DFT results

We ran DFT-PBEsol on AgCaO2 [Cmme] and found that its formation energy from the elements is -1.7 eV per atom.

We ran DFT-PBEsol on Cd3CuSn2O8 [Pm] and found that its formation energy from the elements is -1.3 eV per atom.

We ran DFT-r2SCAN on Al2YN3 [P21/m] and found that its formation energy from the elements is -1.4 eV per atom.

Experimentally, RhAl (Pm-3m) has a formation enthalpy of -212.7 kJ/mol (powder, direct synthesis calorimetry). When rhodium aluminide (RhAl) [P3m1] is calculated with PET-OMat-S (machine-learned potential), the formation energy from the elements is -0.4 eV per atom.

When Fe2PtPd [I4/mmm] is calculated with DFT-PBE, the formation energy from the elements is -0.2 eV per atom.

When In2Fe3 [R-3m] is calculated with PET-OMat-S (machine-learned potential), the formation energy from the elements is 0.1 eV per atom.

We ran DFT (LDA) on ordered In0.5Ga0.25Al0.25N [P1] (P1 ordering, 56% unlike pairs) (remark: doubtful: it includes the strain energy of another functional's geometry) and found that its formation energy from the elements is -0.6 eV per atom.

Experimentally, Li2Si2O5 (phase not stated) has a formation enthalpy of -586.8 kcal/mol (single crystal, 298 K). We ran DFT-PBE on lithium disilicate (Li2Si2O5) [I41/a] (remark: doubtful: it includes the strain energy of another functional's geometry) and found that its formation energy from the elements is -2.6 eV per atom.

As measured, Co2As (phase not stated) has a formation enthalpy of -39.7 kJ/mol (298.15 K). When dicobalt arsenide (Co2As) [P4/nmm] is calculated with DFT-PBEsol, the formation energy from the elements is -0.1 eV per atom.

When SnCu [R-3m] is calculated with DFT-PBEsol, the formation energy from the elements is 0.1 eV per atom.

When Ba2TiSnO6 [P4/mmm] is calculated with DFT (LDA) (remark: doubtful: it includes the strain energy of another functional's geometry), the formation energy from the elements is -3.0 eV per atom.

When WZrN2 [Imm2] is calculated with DFT-PBE, the formation energy from the elements is -1.0 eV per atom.

We ran DFT-PBEsol on MgHg2BeS4 [P3m1] and found that its formation energy from the elements is -0.6 eV per atom.

We ran PET-OMat-S (machine-learned potential) on NiPtRu6Si4 [Pm] and found that its formation energy from the elements is -0.4 eV per atom.

When ordered Ba0.5Ca0.5TiO3 [Pmm2] is calculated with DFT-PBE (remark: doubtful: it includes the strain energy of another functional's geometry), the formation energy from the elements is -3.1 eV per atom.

We ran DFT-PBE on PdCoNa4 [Fmmm] and found that its formation energy from the elements is 0.3 eV per atom.

When BiScO3 [R-3c] is calculated with DFT-PBE, the formation energy from the elements is -2.3 eV per atom.

When CuAlTi2 [P4mm] is calculated with DFT-PBEsol, the formation energy from the elements is -0.2 eV per atom.

We ran SevenNet-0 (machine-learned potential) on ordered CdGe0.5Si0.5O3 [R3] and found that its formation energy from the elements is -1.7 eV per atom.

We ran DFT-PBE on In3ZnCoCa [Cmcm] and found that its formation energy from the elements is -0.2 eV per atom.

We ran PET-MAD-S 1.6+D3(BJ) (machine-learned potential) on BiSbSe2Te [R3m] and found that its formation energy from the elements is -0.3 eV per atom.

We ran DFT-r2SCAN on CoAg2Cu [P-6m2] (remark: doubtful: it includes the strain energy of another functional's geometry) and found that its formation energy from the elements is 0.3 eV per atom.

We ran AM05 on HfAl2SrO6 [R32] (remark: doubtful: it includes the strain energy of another functional's geometry) and found that its formation energy from the elements is -3.0 eV per atom.

When ordered In0.75Ga0.25 [Fm-3m] is calculated with PET-OMat-S (machine-learned potential), the formation energy from the elements is 0.0 eV per atom.

When ordered W0.25Mo0.75Se0.5Te1.5 [P3m1] is calculated with revPBE (remark: doubtful: it includes the strain energy of another functional's geometry), the formation energy from the elements is -0.2 eV per atom.

When Na3LiMnO3 [Cc] is calculated with PBE+U, the formation energy from the elements is -1.7 eV per atom.

When IrPtAu2 [P-6m2] is calculated with DFT-r2SCAN, the formation energy from the elements is 0.3 eV per atom.

When HfZrCN [Cm] is calculated with DFT-PBE, the formation energy from the elements is -1.4 eV per atom.

We ran DFT-PBE on ordered CaZr0.5Hf0.5O3 [P4mm] and found that its formation energy from the elements is -3.3 eV per atom.

When ordered Sc0.6In0.4N [R-3m] is calculated with MACE-MPA-0+D3(BJ) (machine-learned potential), the formation energy from the elements is -1.2 eV per atom.

We ran DFT-PBEsol on Zr2HfSiO8 [Pm] and found that its formation energy from the elements is -3.2 eV per atom.

When SnPbK2I6 [P4/mmm] is calculated with DFT-PBE, the formation energy from the elements is -1.0 eV per atom.